DFT results

At the WC level, cubic AlAgO3 (No. 221) shows a V/N of 12.4 Å3/atom.

According to rev-vdW-DF2, PbSn5O6 (P4mm) (-1.5% biaxial strain in the (001) plane) has a V/N of 18.1 Å3/atom.

In experiments on unstrained CaF2 (Fm-3m), the volume is 13.59 Å³/atom (diffraction). At the r2SCAN meta-GGA level, CaF2 (Pnma) (-2% uniaxial strain along [010]) shows a V/N of 12.2 Å3/atom.

According to rev-vdW-DF2, hexagonal RhCo (No. 187) (+2% biaxial strain in the (0001) plane) has a V/N of 12.9 Å3/atom.

At the GGA-PBEsol level, Pb3Ti2SnO9 (P4mm) (-2% biaxial strain in the (100) plane) shows a V/N of 12.6 Å3/atom.

In the lab, TiPd (Pm-3m) shows a volume of 16.08 Å³/atom (diffraction). At the r2SCAN meta-GGA level, B2 TiPd (No. 221) shows a V/N of 15.7 Å3/atom.

At the GFN1-xTB (tight binding) level, tetragonal In5PAs4 (No. 82) shows a V/N of 27.8 Å3/atom.

At the EAM (force field) level, trigonal Ti2MoCu3 (No. 156) (at 15 GPa) shows a V/N of 13.4 Å3/atom.

At the GGA-PBE level, tetragonal GeBiGaSe4 (No. 119) shows a V/N of 25.5 Å3/atom.

Experimentally, unstrained TiO2 (I41/amd) has a volume of 12.01 Å³/atom (diffraction). According to GGA-PBE, anatase TiO2 (I41/amd) (+2.4% biaxial strain in the (001) plane) has a V/N of 11.9 Å3/atom.

At the GGA-PBEsol level, trigonal Au5Pd3Sn8 (No. 164) (-1.5% biaxial strain in the (0001) plane) shows a V/N of 21.0 Å3/atom.

According to DFT-LDA, monoclinic HfZr3O8 (No. 12) has a V/N of 10.6 Å3/atom.

Measurements on GaAs (F-43m) find a volume of 22.59 Å³/atom (diffraction). According to DFT-LDA, 2H-GaAs has a V/N of 22.1 Å3/atom.

At the MACE-MPA-0 (machine-learned potential) level, Ir2Pd2GeSi (P3m1) (+1.5% biaxial strain in the (10-10) plane) shows a V/N of 15.4 Å3/atom.

At the r2SCAN meta-GGA level, tetragonal BaSrHf2O6 (No. 123) (P4/mmm order with 67% unlike pairs) shows a V/N of 14.1 Å3/atom.

According to optB88-vdW, orthorhombic ScTaO4 (No. 65) has a V/N of 12.1 Å3/atom.